## orthorhombic CaPdCd (No. 62)
r²SCAN, from the optical spectrum results
Drude plasma energy ħω_p: 4.75 eV

## monoclinic Sr2CdMoO6 (No. 12)
DFT-r2SCAN results
static k value: 36.1

## rhombohedral LuAl3O6 (No. 146)
r²SCAN with independent particles and HSE06's gap, at 589 nm results
n at 589 nm: 1.84

## trigonal BaAg2S2 (No. 164)
r²SCAN, from the elastic constants results
longitudinal elastic wave velocity of the polycrystalline aggregate: 3.77 km/s
vt (polycrystal): 1.85 km/s
Debye temperature θD calculated from elastic constants: 212 K

## orthorhombic Li2IrN (No. 71)
DFT-PBEsol results
ωln: 15.2 meV
product λ⟨ω²⟩ of EPC constant and mean square phonon frequency: 495 meV²

## gallium antimonide
r²SCAN+rVV10 results
theoretical density: 5.59 g/cm³
E_compound − E_competing phases: -206 meV per atom
cohesive energy (E_coh): 3.12 eV/atom
experiment: density = 5.62 g/cm³ (298 K), cohesive energy = 2.96 eV per atom (heats of formation)

## tetragonal BaRhInSn2 (No. 107)
DFT-r2SCAN results
volume per atom: 26.7 A^3/atom

## hexagonal ScNiPH (No. 187)
phonons alone in PBEsol, at 300 K results
electron mean free path λ (300 K): 7.5 nm

## monoclinic BiSn2Se3Br (No. 8)
r²SCAN, of the electrons alone, at long wavelengths results
Δn: 0.976
optical index n: 3.645

## orthorhombic BaPb (No. 63)
r²SCAN+rVV10 results
volume per atom: 40.8 A^3/atom

## orthorhombic LiCaCd (No. 44), wavelength: 633, thickness: 10
PBEsol, for the best-conducting or the mean polarisation results
ħω_p of the lowest plasmon (most conductive polarisation or polarisation average): 8.20 eV

## monoclinic AuS2 (No. 15)
r²SCAN+rVV10 results
heat of formation: 0.05 eV/atom

## orthorhombic Mg3InSb3 (No. 20)
a fit to the RPA's screening (on r²SCAN's bands) results
inverse range of the dielectric screening: 1.07 Å⁻¹

## rhombohedral CeCdN2 (No. 166)
DFT-r2SCAN results
volume per atom: 18.3 A^3/atom

## orthorhombic PtSbS (No. 29)
DFT-r2SCAN results
solar absorptance of a flat surface: 54 %
T_vis (daylight, 200 nm thick film): 0.0 %

## chalcopyrite zinc germanium phosphide (No. 122)
r²SCAN+rVV10 results
magnetic moment per atom: 0.00 Bohr magnetons per atom

## tetragonal CaZrNi2Bi2 (No. 122)
r²SCAN+rVV10 results
volume per atom: 21.1 A^3/atom

## trigonal Li4Ag2Te3 (No. 164), element: Ag
PBEsol, harmonic results
lowest Γ-point optical phonon frequency (PBEsol, negative if imaginary): 5 cm⁻¹
highest zone-centre vibrational frequency in PBEsol neglecting LO–TO splitting: 338 cm⁻¹
lowest phonon frequency at cell-doubling q-points (PBEsol, negative if imaginary): -11 cm⁻¹
most negative phonon frequency (PBEsol, 0 if no imaginary modes): -11 cm⁻¹
maximum lattice vibrational frequency at the PBEsol level: 373 cm⁻¹

## cubic SrYIr4 (No. 216)
DFT-r2SCAN results
heat of formation: -0.59 eV/atom

## orthorhombic Dy2ZrS4 (No. 65)
DFT-PBEsol results
volume per atom: 22.0 A^3/atom

## trigonal LiMgPt3Zn (No. 156)
r²SCAN, intrinsic part, bands filled at 300 K results
spin Hall conductivity (r2SCAN): 245 ħ/e S/cm
collinear spin Hall conductivity from r2SCAN with spins parallel to the spin current: 30 ħ/e S/cm

## rhombohedral CdHfF6 (No. 148)
DFT-HSE06 results
calculated band gap: 7.97 eV

## CsAgCdSe2 (P21/c), temperature: 300
Boltzmann equation in r²SCAN+rVV10 results
average lattice thermal conductivity at 300 K from the Boltzmann transport equation with r2SCAN: 0.57 W m⁻¹ K⁻¹
lattice thermal conductivity along the least conductive direction at 300 K (BTE, r2SCAN): 0.53 W m⁻¹ K⁻¹
r2SCAN Boltzmann-transport lattice thermal conductivity anisotropy (highest/lowest direction) at 300 K: 1.17
average frequency-normalised phonon broadening at 300 K from r2SCAN including dispersion interactions: 5.9 %
coherence fraction κC/(κP + κC) at 300 K in vdW-corrected r2SCAN: 29 %

## NaSrHg2 (Fm-3m)
DFT-r2SCAN results
lowest plasma energy ħω_p over all polarisations: 5.81 eV
solar absorptance of a flat surface: 20 %
LSPR quality factor −ε′/ε″ (λ = 800 nm): 5.42
reflectance R at λ = 800 nm: 92 %
T_vis (daylight, 10 nm thick film): 73 %
difference in %R between polarizations (λ = 800 nm): 0 points

## rhombohedral LiAl(BF4)F3 (No. 146)
r²SCAN+rVV10 results
magnetic moment per atom: 0.00 Bohr magnetons per atom

## hexagonal indium monotelluride (No. 194), gap: HSE06, wavelength: 589, thickness: 500
r²SCAN with spin-orbit coupling, by independent particles and with the shift to HSE06's gap results
spread in the absorption edge across light polarizations with SOC: 0.72 eV
solar cell efficiency limit η_max at 500 nm absorber thickness including spin-orbit interaction: 20.7 %
ε∞ (IPA+SOC): 9.27

## tetragonal CsGa3 (No. 119)
DFT-r2SCAN results
volume per atom: 26.0 A^3/atom
experiment: volume = 26.96 Å³/atom (diffraction)

## YBiH2 (P63/mmc)
DFT-r2SCAN results
heat of formation: -0.54 eV/atom

## double perovskite Ca2ScTaO6
DFT-r2SCAN results
heat of formation: -3.50 eV/atom

## Heusler LiAg2In (No. 225)
DFT-r2SCAN results
theoretical density: 7.90 g/cm³
E_compound − E_competing phases: -13 meV per atom
cohesive energy (E_coh): 2.65 eV/atom
density of states at the Fermi level: 0.27 per eV per atom

## monoclinic MgBeSbN3 (No. 4)
DFT-HSE06 results
calculated smallest direct gap: 2.97 eV

## Lu2RuZn (P4/mmm)
anisotropic Eliashberg theory in r²SCAN results
superconducting transition temperature from anisotropic Eliashberg theory with the r2SCAN functional: 0.4 K